First-principles data

compound & symmetry & system & experiment & theory & remark & result \\
\hline
MoFeSe₄Cl & No. 129 & - & - & sX-LDA & - & maximum local spin moment 4.299 Bohr magnetons \\
MnCuNaSe₂ & No. 8 & +0.8% (001) biaxial strain & - & DFT-HSE06 & - & maximum local spin moment 4.394 Bohr magnetons \\
V₂OF₅ & No. 5 & -3.6% (001) biaxial strain & - & DFT-HSE06 & - & maximum local spin moment 1.558 Bohr magnetons \\
SrCoGaO6 & P-31c & - & - & DFT-HSE06 & - & maximum local spin moment 0.882 Bohr magnetons \\
U₂RbKO₆ & No. 225 & +1% strain applied along the [111] axis & - & DFT-PBEsol & - & maximum local spin moment 1.053 Bohr magnetons; median optical transition energy E_med 6.450 eV; ΔE vs. the undeformed cell 0.620 meV/atom; applied uniaxial stress (σ > 0 for tension) 1.353 GPa \\
cubic perovskite thallium manganese fluoride & - & +2% strain applied along the [001] axis & unstrained TlMnF3 (Pm-3m): ordered moment 4.9 μB (for Mn, neutron powder diffraction) & AM05 & - & maximum local spin moment 4.517 Bohr magnetons \\
Ta₂VScO₈ & No. 3 & - & - & DFT-HSE06 & - & maximum local spin moment 1.854 Bohr magnetons \\
NiGaF5 & Immm & - & - & DFT-r2SCAN & - & maximum local spin moment 1.800 Bohr magnetons \\
NiO & Fm-3m & -0.8% biaxial strain in the (001) plane & unstrained NiO (Fm-3m): ordered moment 1.9 μB (for Ni) & DFT-r2SCAN & not the ground state & maximum local spin moment 1.692 Bohr magnetons; ΔE vs. the undeformed cell 1.732 meV/atom; half-trace of the in-plane stress tensor (compression negative) -3.594 GPa \\
Ho₂CN₂O₂ & No. 164 & - & - & SCAN0 & - & maximum local spin moment 3.967 Bohr magnetons \\
SnMnNa₂Se₄ & No. 82 & -1.2% strain applied along the [001] axis & - & DFT-r2SCAN & - & maximum local spin moment 4.300 Bohr magnetons \\
GaCrB₂O₆ & No. 148 & spin spiral with a rotation angle of 120° & - & DFT (LDA) & - & maximum local spin moment 2.663 Bohr magnetons; energy relative to the ferromagnetically initialized state 0.316 meV per Cr atom \\
Mn₂CaTl₂Te₄ & No. 12 & - & - & optB88-vdW & - & maximum local spin moment 4.108 Bohr magnetons \\
Mg3ZnV2O8 & R-3m & +1.2% uniaxial strain along [0001] & - & DFT-r2SCAN & - & maximum local spin moment 1.036 Bohr magnetons; ΔE vs. the undeformed cell 1.042 meV/atom; applied uniaxial stress (σ > 0 for tension) 2.880 GPa \\
CrInBF₆ & No. 1 & moments aligned ↑↑↓ & - & DFT-r2SCAN & - & maximum local spin moment 3.436 Bohr magnetons; energy relative to the ferromagnetically initialized state -0.019 meV per Cr atom \\
Mn₂Cu₂NiO₆ & No. 146 & - & - & DFT-PBEsol & - & maximum local spin moment 2.692 Bohr magnetons \\
CdCrO₆I & No. 163 & spin-polarized, FM & - & DFT-r2SCAN & - & maximum local spin moment 2.804 Bohr magnetons \\
MnK₂GeF₆ & No. 148 & +1% (0001) biaxial strain & - & DFT-HSE06 & - & maximum local spin moment 4.636 Bohr magnetons; ΔE vs. the undeformed cell 0.789 meV/atom; half-trace of the in-plane stress tensor (compression negative) 0.967 GPa \\
RuLaBa₂O₆ & No. 148 & - & RuLaBa2O6 (P-1): ordered moment 1.96 μB (powder, for Ru, neutron diffraction) & PBEsol+SOC & - & maximum local spin moment 1.927 Bohr magnetons; maximum absolute site-resolved orbital moment m_orb 0.032 Bohr magnetons \\
BiOsCa₂O₆ & No. 148 & - & - & LMBJ & - & maximum local spin moment 2.443 Bohr magnetons \\
defect chalcopyrite manganese gallium selenide & - & spin spiral with a rotation angle of 90° & MnGa2Se4 (I-4): ordered moment 4.8 μB (for Mn, neutron powder diffraction at 4.2 and 3 K) & DFT-HSE06 & - & maximum local spin moment 4.437 Bohr magnetons; energy relative to the solution from a ferromagnetic initial guess -1.281 meV per Mn atom \\
MnMg₂N₃ & No. 2 & -2% strain applied along the [001] axis & - & DFT-r2SCAN & - & maximum local spin moment 1.390 Bohr magnetons \\
FeTlF₆ & No. 148 & - & - & DFT (LDA) & - & maximum local spin moment 4.055 Bohr magnetons \\
ZnCoSr₂O₂S₂ & No. 156 & - & - & B3PW91 & - & maximum local spin moment 2.554 Bohr magnetons; median optical transition energy E_med 9.721 eV \\
BiAgCuF₈ & No. 8 & -2.25% strain along the [100] axis, no transverse cell relaxation & - & DFT-r2SCAN & - & maximum local spin moment 0.776 Bohr magnetons \\
beta-oxygen (O) & - & -1% (0001) biaxial strain & - & HSEsol & - & maximum local spin moment 0.830 Bohr magnetons \\
AlCrGaInO₆ & No. 146 & moments aligned ↑↑↓ & - & DFT-r2SCAN & - & maximum local spin moment 2.398 Bohr magnetons; energy relative to the ferromagnetically initialized state -0.519 meV per Cr atom \\
In₃Pu & No. 221 & - & - & DFT-HSE06 & doubtful: the result may have an error that comes from the set-up or the analysis & maximum local spin moment 5.257 Bohr magnetons \\
AgRuF₆ & No. 148 & +1.2% strain applied along the [0001] axis & - & DFT-HSE06 & - & maximum local spin moment 2.269 Bohr magnetons; applied uniaxial stress (σ > 0 for tension) 0.131 GPa \\
Mn₂TiSe₆ & No. 164 & - & - & HSE12 & - & maximum local spin moment 3.858 Bohr magnetons \\
V₂Sc₂O₇ & No. 12 & spin-polarized, FM & - & LDA+U & - & maximum local spin moment 1.090 Bohr magnetons \\
PuNaKCl₆ & No. 8 & +3% (001) biaxial strain, out-of-plane dimension fixed & - & DFT-PBEsol & - & maximum local spin moment 4.281 Bohr magnetons; ΔE vs. the undeformed cell 1.298 meV/atom; half-trace of the in-plane stress tensor (compression negative) 0.378 GPa \\